Experimentally, unstrained InAs0.4Sb0.6 (alloy, F-43m) has an optical gap of 0.1 eV (298 K, approximate composition of gap minimum; may be raised by Moss-Burstein shift, optical absorption).
Task: estimate the HSE result for In5As2Sb3 [Imm2] (-4.5% biaxial strain in the (001) plane, other dimensions held).
Answer: computed direct gap E$_{g}$,dir 0.443 eV, ΔE vs. the undeformed cell 50.41 meV atom⁻¹ and direction-averaged in-plane stress σ$_{ip}$ (positive for tension) -6.154 GPa

Q: What does SevenNet-0 (machine-learned potential) give for AgPtBa$_{2}$N [P4/mmm]?
A: The bulk modulus K is 76 GPa.

Q: What does HSE give for ordered Ga$_{0.5}$Al$_{0.5}$P [R3m] (+1.5% biaxial strain in the (0001) plane)?
A: The atomic volume is 20.9 Å3/atom.

Task: estimate the PET-OMAD-S (machine-learned potential) result for KGeSb [P6$_{3}$mc].
Answer: bulk modulus K 27 GPa

Task: estimate the r²SCAN result for AlGa$_{2}$PAs$_{2}$ [Cm].
Answer: static dielectric constant ε$_{0}$ 11.7

Task: estimate the r²SCAN result for HfAg$_{3}$NaS$_{4}$ [P$\bar{4}$3m] (+1.12% shear strain between [001] and [110]).
Answer: mean distance to the closest neighbouring atom 2.519 Å, minimum distance from S to its nearest neighbors 2.415 Å and longest S–neighbour distance in the first coordination sphere 2.878 Å

Q: What does rVV10 give for V$_{2}$SSe$_{2}$Te [P3m1]?
A: The bulk modulus K is 38 GPa.

Task: estimate the LDA+U result for ordered CrS$_{1.5}$Se$_{0.5}$ [P3m1].
Answer: atomic volume 16.2 Å3/atom

Task: estimate the MACE-MPA-0 (machine-learned potential) result for NiMo$_{3}$ [Pm$\bar{3}$n].
Answer: v$_{L}$ (polycrystal) 6.426 km/s, isotropic aggregate V$_{S}$ 3.106 km/s and Debye characteristic temperature from elastic data 424.6 K

Q: What does r²SCAN give for GaInRbCsO$_{4}$ [I$\bar{4}$]?
A: The ⟨ε$_{∞}$⟩ is 3.314, the n$_{avg}$ (long-wavelength limit, mean over directions) is 1.820 and the extraordinary minus ordinary refractive index is -0.030.

Task: estimate the r²SCAN result for AgAlSeTe [Cc].
Answer: unit-cell edge length a 8.748 Å, unit-cell parameter b 8.758 Å, c-axis length 7.123 Å, density 5.143 g/cm^3, mean distance to the closest neighbouring atom 2.529 Å and ∠(a, c) of the conventional cell 126.1 deg

Experimentally, Sc (P63/mmc) has a volume of 24.97 Å³/atom (diffraction).
Q: What does r²SCAN give for hcp Sc?
A: The atomic volume is 24.9 Å3/atom.